Calculated properties

formula	symmetry	functional	cell volume per atom [A^3/atom]	experiment
TaNb5	F-43m, #216	HISS	18.4	-
lanthanum lutetium oxide	C2/m, #12	MACE-MPA-0 (machine-learned potential)	14.8	-
MgEr2	I4/mmm, #139	MACE-MPA-0 (machine-learned potential)	28.1	-
Ni3Si4	C2/m, #12	r2SCAN meta-GGA	12.5	-
dicesium pentafluoroaluminate	P4/mmm, #123	SevenNet-l3i5 (machine-learned potential)	21.7	Cs2AlF5 (Pmn21): volume 19.29 Å³/atom (295 K, diffraction)
HfPdCuSi2	I-4m2, #119	PET-OMat-S (machine-learned potential)	15.0	-
MgCu2SiSSe3	Cm	DFT (PBEsol)	20.7	-
MoAlSb	I4mm, #107	SevenNet-0 (machine-learned potential)	17.5	-
rhombohedral lanthanum orthoferrite	R-3c, #167	r2SCAN meta-GGA	12.2	LaFeO3 (Pnma): volume 12.10 Å³/atom (50 K, diffraction)
ordered Ga0.5Al0.5Bi	I-42d, #122	r2SCAN meta-GGA	32.1	-
NbRhCuIn	F-43m	DFT (PBEsol)	15.5	-
Ga6PSb4As	C2, #5	DFT (PBEsol)	25.9	-
NiIr2Si2	C2/m, #12	DFT (PBEsol)	13.3	-
ordered Cd0.8Hg0.2Te	Cm, #8	r2SCAN meta-GGA	35.3	-
ordered Ga0.4Al0.6N	C2/m, #12	HSE06 hybrid DFT	8.7	-
Rb2KRhCl6	P-3m1	r2SCAN+rVV10+SOC	31.4	-